DFT results

* SnGe₃SeTe₃ (Cm): SevenNet-0 (machine-learned potential) formation energy -0.19 eV/atom
* Be₄TeO₇ (F4̄3m): GGA-PBEsol formation energy -2.27 eV/atom
* In2TeSe (Cm): PBE+D3(BJ) lattice constant a 21.74 Å, lattice constant b 4.188 Å, lattice constant c 8.802 Å, density 5.639 g/cm³, mean distance to the nearest neighbour 2.756 Å
* Pt (Fm-3m): GGA-PBE volume 15.6 Å³/atom [experiment: volume 15.08 Å³/atom (diffraction)]
* cubic CsPbBr₃, +4.5% [110]/[001] shear strain: GGA-PBEsol hole mass (harmonic mean over directions) 0.137 m_e, energy relative to the unstrained cell 1.007 meV/atom, shear stress 0.179 GPa [experiment: unstrained CsPbBr3 (Pnma): hole mass 0.24 m_e (single crystal, angle-resolved photoelectron spectroscopy)]
* SiO₂ (Ima2), (001) in-plane biaxial strain of +2%, no out-of-plane cell relaxation: HSEsol calculated band gap 7.37 eV [experiment: unstrained SiO2 (phase not stated): band gap 9.0 eV (300 K)]
* WSe₂ (P4₂/mnm): WC density of states within about 0.2 eV of the Fermi level 0.626 states/eV per atom
* Li₃Zn (Fm3̄m): PET-OMat-S (machine-learned potential) volume 16.3 Å³/atom
* ZrGeO4 (I-4m2), +3% biaxial strain in the (110) plane: LDA lattice constant a 3.780 Å, lattice constant c 10.51 Å, density 5.051 g/cm³, mean distance to the nearest neighbour 1.938 Å, shortest distance from Zr to its first shell of neighbours 2.022 Å, longest distance from Zr to its first shell of neighbours 2.195 Å
* zinc-blende ScN: PBE0 calculated smallest direct gap 4.398 eV [experiment: ScN (rock-salt, Fm-3m): smallest direct gap 2.1 eV]
* Sn4Se3S (Pm-3m): MACE-MPA-0 (machine-learned potential) volume 27.1 Å³/atom
* Ta₂W₂NbC₅ (C2), at 8 GPa: GGA-PBE calculated band gap 0.00 eV
* TaNbN₂ (Pc): MACE-MPA-0 (machine-learned potential) shear modulus (Hill average) 152.2 GPa, Young's modulus (Hill average) 398.9 GPa, Poisson's ratio (Hill average) 0.310, longitudinal speed of sound in a polycrystal 6.951 km/s, transverse speed of sound in a polycrystal 3.645 km/s, elastic Debye temperature 546.8 K
* HfGeO₄ (P2/c): GGA-PBE (remark: doubtful: it includes the strain energy of another functional's geometry) formation energy -2.45 eV/atom
* Mg₂LaTaO₆ (P4/mmm): GGA-PBEsol density of states within about 0.2 eV of the Fermi level 0.226 states/eV per atom
* VTa₂CN₂ (P3m1): GGA-PBEsol density 12.33 g/cm³, mean distance to the nearest neighbour 2.157 Å, lattice constant a 2.904 Å, lattice constant c 8.349 Å, mean distance from the Ta site to its 6 nearest neighbours 2.207 Å